Experiment gives unstrained MgTi2P2O10 (P21/c) a band gap of 3.37 eV (powder, diffuse reflectance). MgTi2P2O10 (P21/c) (+2.25% shear strain between [010] and [100]) was studied in PBE, where its computed smallest valence-to-conduction band gap at the same k-point equals 3.300 eV.
When MgO (Fm-3m) is measured, the band gap is 7.7 eV (direct, optical). Within PBEsol, MgO (magnesium monoxide) (Fm-3m) is found to have a computed smallest valence-to-conduction band gap at the same k-point of 4.634 eV.
Measurements on Ga2AlN3 (alloy, P63mc) find a band gap of 4.09 eV (film, photoluminescence peak). Within HSE06@PBE, Ga2AlN3 (Cm) ([100] axis strained uniaxially by +1.5%) is found to have a computed smallest valence-to-conduction band gap at the same k-point of 3.775 eV.
HfTiS4 (P-4m2) was studied in GW (G0W0 from PBE), where its computed smallest valence-to-conduction band gap at the same k-point equals 1.080 eV.
Within PBE0@PBE, Na2BiSbO6 (R3) (under biaxial strain of +1% in the (0001) plane, other dimensions fixed) is found to have a computed smallest valence-to-conduction band gap at the same k-point of 3.852 eV.
Experimentally, Zn0.8Mg0.2O (alloy, Fm-3m) has a smallest direct gap of 4.73 eV (film, abstract says band gap). Within PBE, MgZn4O5 (I-4) is found to have a computed smallest valence-to-conduction band gap at the same k-point of 1.220 eV.
CsAgH4SO5 (Cm) was studied in PBEsol+D3(BJ), where its computed smallest valence-to-conduction band gap at the same k-point equals 3.363 eV.
In the lab, Na0.5Bi0.5TiO3 (alloy, R3c) shows an optical gap of 3.03 eV (ceramic, UV-visible). Within HSEsol, NaBiTi2O6 (BNT) (R3) is found to have a computed smallest valence-to-conduction band gap at the same k-point of 3.965 eV.
In3P2As (P3m1) (-0.75% biaxial strain in the (0001) plane) was studied in GW (G0W0 from PBE), where its computed smallest valence-to-conduction band gap at the same k-point equals 0.856 eV.
Within HSE06@PBE, Ge5SiN8 (I-4) is found to have a computed smallest valence-to-conduction band gap at the same k-point of 3.793 eV.
In the lab, MgZnO2 (alloy, P63mc) shows a band gap of 4.5 eV (film). Within mBJ, MgZnO2 (P3m1) (+2% uniaxial strain along [0001], other dimensions held) is found to have a computed smallest valence-to-conduction band gap at the same k-point of 3.303 eV.
Within LDA, Cs2ZrF6 (P-3m1) is found to have a computed smallest valence-to-conduction band gap at the same k-point of 6.940 eV.
K4BePAs (R3m) (strained +3.38% in shear between [1-100] and [0001]) was studied in GLLB-SC, where its computed smallest valence-to-conduction band gap at the same k-point equals 3.230 eV.
Within GW (G0W0 from PBE), Mg2GeSiN4 (I-4) (at 2.5 GPa) is found to have a computed smallest valence-to-conduction band gap at the same k-point of 4.890 eV.
Hg2SeTe (P3m1) (in the unit cell of Cd2SeTe) was studied in PBE0 (remark: doubtful: the k-mesh, or the interpolation on it, may be too coarse), where its computed smallest valence-to-conduction band gap at the same k-point equals 0.619 eV.
WMoO6 (Amm2) was studied in HSE06, where its computed smallest valence-to-conduction band gap at the same k-point equals 2.589 eV.
Within PBEsol, CuPt-ordered GaAlAs2 (R3m) (external pressure of 1.5 GPa) is found to have a computed smallest valence-to-conduction band gap at the same k-point of 0.734 eV.
Within PBEsol0, Cs2SrV4O12 (P4/mmm) ([001] axis strained uniaxially by +3%) is found to have a computed smallest valence-to-conduction band gap at the same k-point of 4.800 eV.
As2O5 (arsenic anhydride) (Fdd2) (biaxially strained by +1.2% in the (100) plane) was studied in HSE06@PBE, where its computed smallest valence-to-conduction band gap at the same k-point equals 4.040 eV.
GeSi5N8 (Pm) (under uniaxial strain of +2% in the [100] direction, other dimensions fixed) was studied in HSE06@PBE, where its computed smallest valence-to-conduction band gap at the same k-point equals 5.412 eV.
HfSiC2 (P3m1) was studied in HSE06@PBE, where its computed smallest valence-to-conduction band gap at the same k-point equals 1.458 eV.
Within GW (G0W0 from PBE), Janus SnSSe is found to have a computed smallest valence-to-conduction band gap at the same k-point of 1.817 eV.
MgScGaSnN4 (Pm) (biaxially strained by +1.2% in the (100) plane) was studied in r2SCAN, where its computed smallest valence-to-conduction band gap at the same k-point equals 1.629 eV.
A 2D form of In2SeS was studied in HSE06@PBE, where its computed smallest valence-to-conduction band gap at the same k-point equals 2.284 eV.
SnWO5 (I4mm) (at 1.5 GPa) was studied in PBE, where its computed smallest valence-to-conduction band gap at the same k-point equals 2.330 eV.
In experiments on unstrained BAs (F-43m), the smallest direct gap is 4.12 eV (298 K, ellipsometry). cubic BAs (F-43m) (+3.38% shear strain between [110] and [001]) was studied in GFN1-xTB (tight binding), where its computed smallest valence-to-conduction band gap at the same k-point equals 2.962 eV.
Within WC, LaSc2S4Br (P4/mmm) is found to have a computed smallest valence-to-conduction band gap at the same k-point of 0.675 eV.
Ga3Al2P5 (R3m) (in the unit cell of Ga3Al2As5) was studied in PBE+D4, where its computed smallest valence-to-conduction band gap at the same k-point equals 1.228 eV.
Within PBE, Sc7InN8 (C2/m) (biaxially strained by +1% in the (010) plane) is found to have a computed smallest valence-to-conduction band gap at the same k-point of 0.459 eV.
SnSc2S2Te2 (I-4m2) was studied in PBE (remark: doubtful: the gap is so narrow that the bands may be crossed or inverted), where its computed smallest valence-to-conduction band gap at the same k-point equals 0.690 eV.
La2YLuO6 (P3m1) (biaxially strained by -1% in the (0001) plane) was studied in PBEsol, where its computed smallest valence-to-conduction band gap at the same k-point equals 3.551 eV.
SiSSe (I2_12_12_1) was studied in HSE06@PBE, where its computed smallest valence-to-conduction band gap at the same k-point equals 3.514 eV.